formula  space group  case  functional  result  measured
Si9Sb  P2/m  -  r²SCAN+rVV10  enthalpy of formation 0.07 eV atom⁻¹  -
RbGa3S5  I212121  -  r²SCAN  formation energy with respect to competing phases 21 meV/atom  -
KAu2  Fd-3m  spin polarisation off  r²SCAN  atomic volume 22.4 Å3/atom  KAu2 (P63/mmc): volume 22.34 Å³/atom (diffraction)
W2Te3S  Pm  -  r²SCAN+rVV10  enthalpy of formation -0.27 eV atom⁻¹  -
Rb7Br9  P2/m  start: HSE06  derived from G₀W₀@HSE06  G0W0 correction to the HSE06 band gap 1.84 eV  -
TlCu2Te2  I4/mmm  -  HSEsol  calculated bandgap 0.00 eV  -
LaIrTe  F-43m  -  HSE06  calculated minimum direct band gap 0.35 eV  -
Rb2AgNbS4  Fddd  -  r²SCAN+rVV10  enthalpy of formation -1.16 eV atom⁻¹  -
NaFe2O3  Pc  -  r²SCAN+U  largest atomic magnetic moment 3.91 Bohr magnetons; magnetization 0.00 T; lowest energy among non-FM spin configurations, referenced to FM -37 meV per magnetic atom  -
KSb5O12  R3m  -  r²SCAN  calculated bandgap 2.59 eV  -
AuIrTeBr2  P21/m  -  r²SCAN+rVV10  mass density 8.07 g/cc; cohesive energy per atom 3.63 eV atom⁻¹  -
caesium iodate  R3m  -  evGW0 from PBE  evGW0 direct band gap 5.27 eV  band gap 4.2 eV (powder)